formula	symmetry	system	functional	remark	result	lab value
ordered FeS0.5Se0.5	-	nanosheet, -1.5% uniaxial strain along the shortest lattice vector	GGA-PBEsol	-	a-axis length 3.561 Å; b 7.264 Å; mean nearest-neighbour distance 2.177 Å; thickness between the outermost atoms 2.803 Å; largest Fe–ligand distance in the first coordination shell 2.570 Å; resulting in-plane strain in the transverse direction 1.221 %	-
TaV2MoCN3	P3m1, trigonal	(0001) biaxial strain, ε∥ = +2.4%, ε⊥ = 0	MACE-MPA-0 (machine-learned potential)	-	energy difference ΔE with respect to the unstrained lattice 23.97 meV/atom; mean biaxial stress (tension positive) 15.10 GPa	-
ordered Sn0.1Si0.4Ge0.5	Cm, monoclinic	uniaxial strain ∥ [001]: +1.6%	GGA-PBEsol	doubtful: the gap is so narrow that the bands may be inverted	harmonic average of the effective mass of holes over crystal directions 0.105 m₀	-
LiGd2Si3	P6/mmm	-	PBE+U	-	a-axis length 8.182 Å; unit-cell edge length c 4.083 Å	-
Ta2O5 (tantala)	Pmm2, orthorhombic	-	HSE06@PBE	-	theoretical energy gap 3.8 eV	Ta2O5 (phase not stated): band gap = 4.0 eV
cadmoselite (cadmium selenide)	-	applied [11-20]–[1-100] shear of +0.75%	GGA-PBEsol	-	lowest ω_opt(Γ) (< 0 if imaginary) 33.32 cm⁻¹	-
CrNiAs2Se6	C2, monoclinic	-	rev-vdW-DF2	-	density of states N(E) averaged over approximately EF ± 0.2 eV 0.280 states/eV per atom; spin polarization near the Fermi level -11.82 %; maximum local spin moment 2.379 Bohr magnetons	-
ordered AlP0.5As0.5	P3m1, trigonal	in the Ga2PAs lattice	GGA-PBE	-	lowest ω_opt(Γ) (< 0 if imaginary) 88.30 cm⁻¹; average electronic part of the relative permittivity 8.826; polarization-averaged long-wavelength refractive index 2.971	-
LiHoSe2	R-3m	-	PW91	-	magnetic moment per atom 1.0 μB per atom	-
MgIn	R-3m, rhombohedral	-	LDA	-	density of states N(E) averaged over approximately EF ± 0.2 eV 0.361 states/eV per atom; avg. Fermi velocity vF 12.44 10⁵ m/s	-
SnGeSi4N8	Pm	-	PBE+D3	-	CBM effective mass 0.47 m₀	-
WZ indium(III) phosphide	-	-	GGA-PBE	-	mean atomic volume 26 A^3/atom	InP (F-43m): volume = 25.03 Å³/atom (diffraction)
Al3PAsSb	P3m1, trigonal	-	LDA	-	mean atomic volume 23 A^3/atom	-
RbLiMgF4	P4/mmm, tetragonal	-	LAK	-	theoretical lowest direct bandgap 6.238 eV	-
Co2Ni3Si10	R-3m, rhombohedral	biaxial ε∥ = +1.6%, (0001) plane	MACE-MPA-0 (machine-learned potential)	-	mean atomic volume 13 A^3/atom	-
SnO2	P3221	-	SCAN	-	theoretical lowest direct bandgap 2.260 eV	SnO2 (P42/mnm): band gap = 3.54 eV